DFT results

Compound  Symmetry  System  Theory  Remark  Result  observed
V2AlZn5  C222  -  PBEsol+DMFT  -  maximum long-time d-shell magnetic moment in the paramagnetic phase 2.550 μ_B; largest equal-time local magnetic moment of any d shell 3.051 μ_B  -
β-V2O5  -  under uniaxial strain of -1.2% in the [100] direction  HSE06+D3(BJ)  -  calculated bandgap 3.02 eV  unstrained V2O5 (Pmmn): band gap 2.1 eV
MnAu2Ga  Fm-3m  +2.4% uniaxial strain along [110], other dimensions held  r²SCAN  -  near-Fermi-level density of states (DOS, window half-width ≈ 0.2 eV) 0.364 states/eV per atom; average Fermi velocity 9.352 10⁵ m/s; spin polarization P close to the Fermi level -21.38 %; largest local magnetic moment (spin contribution) 4.271 μ_B; strain energy 4.673 meV atom⁻¹; σ_uniaxial (tensile > 0) 3.503 GPa  -
Zn2SnSiAs4  I-4  -  HSE06  -  calculated bandgap 1.34 eV  -
Zr2CN  P63/mmc  -  HSE06  -  near-Fermi-level density of states (DOS, window half-width ≈ 0.2 eV) 0.292 states/eV per atom  -
Ga7P2As5  R3m  -  PBEsol  -  C13 34.54 GPa; C33 151.8 GPa; C44 40.61 GPa; Poisson's ratio (Hill) 0.242; hardness (Vickers, empirical estimate) 6.921 GPa; polycrystalline P-wave velocity 5.183 km s⁻¹  -
MgLaPtAu  R3m  -  r²SCAN  -  lattice parameter a 4.589 Å; length of lattice vector c 14.75 Å; density ρ 10.28 g cm⁻³; mean distance to the closest neighbouring atom 2.835 Å  -
Hf2TaNbC4  P2/m  -  optB86b-vdW  -  formation energy from the elements -0.89 eV atom⁻¹  -
MgHg2Cd2S5  Imm2  -  r²SCAN  -  calculated bandgap 0.97 eV  -
Ti6Co4CuAg  I4/mmm  -  LDA  -  net magnetization 0.00 μB per atom  -
RbLiZnO2  P3m1  in the unit cell of KLiZnO2  B1WC  -  calculated bandgap 3.47 eV  -
Sc2N  P-3m1  -  r²SCAN  -  ab-plane ρ × λ 12.56 10⁻¹⁶ Ω m²; out-of-plane (c-axis) ρλ product 16.45 10⁻¹⁶ Ω m²  -
MgCd2HgSeTe3  Cm  -  PBEsol  -  volume per atom 32.5 Å³/atom  -
B4PAsSb2  Amm2  -  PET-OMAD-S (machine-learned potential)  -  G_VRH 86.07 GPa; E_VRH 208.6 GPa; Poisson's ratio (Hill) 0.212; hardness (Vickers, empirical estimate) 13.00 GPa; polycrystalline P-wave velocity 6.583 km s⁻¹; polycrystalline transverse sound velocity 3.981 km s⁻¹  -
Sr2AuP  Fm-3m  -  MS2  -  calculated lowest direct bandgap 1.111 eV  -
Ga2Se2Te  I41md  -  r²SCAN  -  lattice parameter a 7.342 Å; length of lattice vector c 10.82 Å; density ρ 4.838 g cm⁻³; mean distance to the closest neighbouring atom 2.453 Å; minimum distance from Te to its nearest neighbors 2.569 Å; distance from tellurium to the furthest atom in its first coordination sphere 2.569 Å  a = 7.261, c = 10.72 Å (diffraction)
MoWSe4  P-6m2  -  LDA  -  volume per atom 19.5 Å³/atom  -
YNi4In  F-43m  -  HSE06  without LO-TO splitting  highest phonon wavenumber at q = 0 (without LO–TO splitting) 296 cm-1  -
Cs2PuBr5Cl  Cm  -  r²SCAN  doubtful: it includes the strain energy of another functional's geometry  formation energy from the elements -2.07 eV atom⁻¹  -
BaSrCa2P2O  I4mm  under uniaxial strain of -1% in the [001] direction  HSE06  without LO-TO splitting  highest phonon wavenumber at q = 0 (without LO–TO splitting) 377 cm-1  -
K2Be2PAs  P-6m2  -  N12  -  Debye temperature from elastic wave velocities 434.5 K  -
GaAlN2  R3m  biaxial ε∥ = +2%, (10-10) plane  RS-DDH+SOC  -  calculated bandgap 3.87 eV  -
WMoGe4  Cmmm  -  LDA  -  near-Fermi-level density of states (DOS, window half-width ≈ 0.2 eV) 0.258 states/eV per atom  -
InGa4P2As3  R3m  -  HSE06  -  calculated bandgap 1.41 eV  -
Al4P3As  Amm2  biaxial ε∥ = -3%, (010) plane  PBEsol  without LO-TO splitting  highest phonon wavenumber at q = 0 (without LO–TO splitting) 450 cm-1  -
Mo6IrCu  P4/mmm  -  optB88-vdW  -  near-Fermi-level density of states (DOS, window half-width ≈ 0.2 eV) 0.787 states/eV per atom  -
BaMgAl3  I-4m2  -  PBEsol+D3(BJ)  -  formation energy from the elements -0.18 eV atom⁻¹  -
Zr3NbZn2  P4/mmm  -  HSE06  -  bulk modulus 107 GPa  -
MgB2GeN4  I-42m  under uniaxial strain of -2.4% in the [100] direction  MACE-MPA-0 (machine-learned potential)  -  strain energy 3.264 meV atom⁻¹; σ_uniaxial (tensile > 0) -4.984 GPa  -
VWB4  Immm  -  r²SCAN  -  near-Fermi-level density of states (DOS, window half-width ≈ 0.2 eV) 0.432 states/eV per atom; G_VRH 199.9 GPa; E_VRH 496.3 GPa; Poisson's ratio (Hill) 0.241; polycrystalline P-wave velocity 7.942 km s⁻¹; polycrystalline transverse sound velocity 4.637 km s⁻¹  -
L12 TiPd3  -  +3% strain along [111], no Poisson relaxation  OFR2  -  calculated bandgap 0.00 eV  -
CoAgCu3  R3m  -  MACE-MPA-0 (machine-learned potential)  -  lowest q = 0 optical phonon frequency ν_opt (minus sign if imaginary) 52.80 cm-1  -